DFT results

GFN1-xTB (tight binding) predicts that GeSi2N4 (Pm) (at 3 GPa) has a V/N of 11.6 A^3/atom. PBE+D3(BJ) predicts that TaMoS2Se2 (P3m1) (+1.5% biaxial strain in the (0001) plane) has a V/N of 19.8 A^3/atom. PET-OMat-S (machine-learned potential) predicts that the Mn-Co compound MnCo7 (P4/mmm) has a V/N of 11.1 A^3/atom. PBE gives Sn7C (P-43m) (-1.5% biaxial strain in the (001) plane) a V/N of 30.5 A^3/atom. PBEsol predicts that Li2CaSiO4 (I-42m) (at 5 GPa) has a V/N of 9.7 A^3/atom. Experiment gives Li2CaSiO4 (I-42m) at ambient pressure a volume of 10.33 Å³/atom (diffraction). revTPSS gives the Nb-Ni-Al compound NbNiAl2 (I-4m2) (uniaxial strain ε = +1% along [100]) a V/N of 14.5 A^3/atom. PBE predicts that Fe5NiSnGe (Amm2) has a V/N of 12.9 A^3/atom. PET-OMAD-S (machine-learned potential) gives Na2PtO2 (Immm) (+1.2% biaxial strain in the (001) plane) a V/N of 13.8 A^3/atom. As measured, unstrained Na2PtO2 (Immm) has a volume of 13.71 Å³/atom (diffraction). PBEsol gives LaScB4C4 (P4/m) a V/N of 10.3 A^3/atom. PBEsol predicts that cadmium zinc selenide (CdZnSe2) (R3m) (+3% biaxial strain parallel to (0001)) has a V/N of 26.2 A^3/atom. MACE-MPA-0 (machine-learned potential) gives hafnium zirconium nitride (Hf3Zr2N5) (R-3m) (-2.25% biaxial strain parallel to (0001)) a V/N of 11.6 A^3/atom. PBEsol gives nickel magnesium germanide (Ni4MgGe) (P-6m2) (at a pressure of 15 GPa) a V/N of 10.9 A^3/atom. GFN1-xTB (tight binding) predicts that GeSi3 (R3m) (+2% biaxial strain parallel to (0001)) has a V/N of 23.2 A^3/atom. LDA gives BN (P-6m2) a V/N of 8.6 A^3/atom. When BN (F-43m) is measured, the volume is 5.91 Å³/atom (diffraction). CHGNet 0.3.0 (machine-learned potential) predicts that the Mn-Ni-Pd compound Mn4Ni3Pd (Im-3m) (at a pressure of 12 GPa) has a V/N of 12.2 A^3/atom. r2SCAN predicts that PtNi5Si3 (Amm2) (+2.4% biaxial strain in the (001) plane) (remark: doubtful: it relaxed to a cell whose proportions differ from the given one's by over 8%) has a V/N of 12.0 A^3/atom. PBEsol predicts that iron nitride (FeN) (I4/mmm) has a V/N of 8.1 A^3/atom. As measured, FeN (F-43m) has a volume of 9.99 Å³/atom (diffraction). PBE predicts that tantalum vanadium molybdenum selenide (TaV2MoSe6) (R3) (+1.5% biaxial strain parallel to (0001)) (remark: doubtful) has a V/N of 20.7 A^3/atom. PBE predicts that MnPd (P63/mmc) (remark: not the ground state) has a V/N of 15.3 A^3/atom. Experiment gives MnPd (P4/mmm) a volume of 14.84 Å³/atom (diffraction). r2SCAN predicts that iridium silicide (Ir2Si) (P6_3/mmc) (at a pressure of 20 GPa) has a V/N of 12.9 A^3/atom. PET-OMat-S (machine-learned potential) predicts that In4AlN3As2 (R3m) has a V/N of 19.3 A^3/atom. PBEsol gives NiWO4 (P2/c) (no spin) a V/N of 10.2 A^3/atom. Experimentally, NiWO4 (P2/c) has a volume of 10.65 Å³/atom (diffraction). PBEsol predicts that lead titanium tin oxide (Pb2TiSnO6) (Pmm2) has a V/N of 13.2 A^3/atom. MACE-MPA-0 (machine-learned potential) predicts that PbSn (P4/mmm) has a V/N of 31.9 A^3/atom.